Formula & Space group & Case & Functional & Result & expt. \\
\hline
RhCuAuZn & #47 & - & r²SCAN & principal EFG component V_zz at the Zn site 3.20 ×10²¹ V/m²; EFG asymmetry (Zn) 0.21; size of the Zn NMR quadrupolar coupling C_Q 9.43 MHz; max. NQR freq. (Zn) 2.80 MHz & - \\
MnNi2Au & P4/mmm & - & r²SCAN & μ_Mn 3.86 μB; μ_Ni 0.72 μB; μ_Au 0.12 μB & - \\
Sc₆O₅ & #12 & - & r²SCAN & unscreened Drude plasma energy 3.13 eV; minimum Drude plasma frequency over polarization directions 2.83 eV; lowest plasmon excitation energy 4.34 eV; transparency bandwidth above the plasmon resonance 0.00 eV; negative of the ratio of the real to the imaginary part of the permittivity at 633 nm 1.5; total solar absorptance of an opaque surface 29 % & - \\
Ca₂RhPd₃As₄ & #115 & - & r²SCAN & orbital-resolved DOS at E_F for Ca 3d (eV⁻¹ per Ca atom) 0.33; orbital-resolved DOS at E_F for Rh 4d (eV⁻¹ per Rh atom) 1.38; orbital-resolved DOS at E_F for Pd 4d (eV⁻¹ per Pd atom) 0.34; orbital-resolved DOS at E_F for As 4s (eV⁻¹ per As atom) 0.053; orbital-resolved DOS at E_F for As 4p (eV⁻¹ per As atom) 0.50 & - \\
YMg₂Ag & #63 & - & r²SCAN & reflectance at 450 nm 74 %; reflectance at 550 nm 71 %; reflectance at 633 nm 70 %; reflectance at 650 nm 70 % & - \\
Y6RhP2S3 & C2/m & - & r²SCAN & V/N 22.2 Å3/atom & - \\
RbCd4P3 & R-3m & - & r2SCAN+rVV10 shifted to the HSE06 gap & ordinary refractive index at 589 nm 4.06; real part of the refractive index for E ∥ c at 589 nm 4.11 & - \\
AgTeCl₅ & #9 & - & r2SCAN+rVV10 & barycentre of the filled part of the Cl 3p band referenced to the valence band edge E_v -2.44 eV & - \\
Ba₂Pt₅Ga₄ & #69 & - & r²SCAN & average QTAIM charge of Ba 1.33 e; average QTAIM charge of Pt -0.93 e; average QTAIM charge of Ga 0.50 e & - \\
Li₃Ba₂HgSb₄ & #115 & - & r2SCAN+rVV10 & reflectance at 450 nm 44 %; reflectance at 550 nm 35 %; reflectance at 633 nm 33 %; reflectance at 650 nm 32 % & - \\
Pd₆Ag₅Bi & #71 & - & r²SCAN & CIELAB lightness 82; a* 0.00; b* value 6; C* 6 & - \\
Hf₂Pt₉Al & #123 & - & r²SCAN & electronic density of states at the Fermi level N(E_F) 0.33 per eV per atom & - \\
AgAu & Pmma & - & r²SCAN & ω_p 8.20 eV; v_F,rms 13.5 ×10⁵ m/s; λ × ρ_0 10.1 ×10⁻¹⁶ Ω m²; ħω_p,min 7.89 eV; maximum Drude plasma frequency 8.38 eV; best-axis ρλ 9.73 ×10⁻¹⁶ Ω m² & Au0.5Ag0.5 (alloy, Fm-3m): plasma energy 9.02 eV (film, Drude term of a Drude plus two-critical-point model) \\
SrMg3Pt & P21/m & - & r²SCAN & electronic density of states at the Fermi level N(E_F) 0.43 per eV per atom & - \\
UHSBr & R3m & - & r2SCAN+rVV10 shifted to the HSE06 gap & ordinary refractive index at 589 nm 3.59; real part of the refractive index for E ∥ c at 589 nm 2.24 & - \\
lithium metasilicate & #36 & - & r²SCAN & average QTAIM charge of Li 0.90 e; average QTAIM charge of Si 3.31 e; average QTAIM charge of O -1.70 e & - \\
VCrMn & #99 & - & r²SCAN & total magnetic moment per atom 0.07 μB/atom & - \\
Li3Pd4Ge & I4/mmm & - & r²SCAN & size of the Ge NMR quadrupolar coupling C_Q 6.47 MHz; max. NQR freq. (Ge) 1.08 MHz & - \\
Ti₃Fe₈Ga & #160 & - & r²SCAN & V/N 13.1 Å3/atom & - \\
VAsO₄ & #52 & - & r2SCAN shifted to the HSE06 gap & refractive index n along [100] at λ = 589 nm 2.53; refractive index n along [010] at λ = 589 nm 2.51; real part of the refractive index for E ∥ c at 589 nm 2.63 & - \\
Na₃GaH₆ & #36 & - & r²SCAN & enthalpy of formation -0.16 eV/atom & - \\
RaTiF₆ & #166 & - & r²SCAN & enthalpy of formation -3.95 eV/atom & - \\
EuSbO₄ & #14 & 151Eu Mössbauer effect & r²SCAN & Eu isomer shift δ (vs. EuF₃) 1.3 mm/s & - \\
LiTaN₂ & #15 & - & r²SCAN & V/N 10.2 Å3/atom & - \\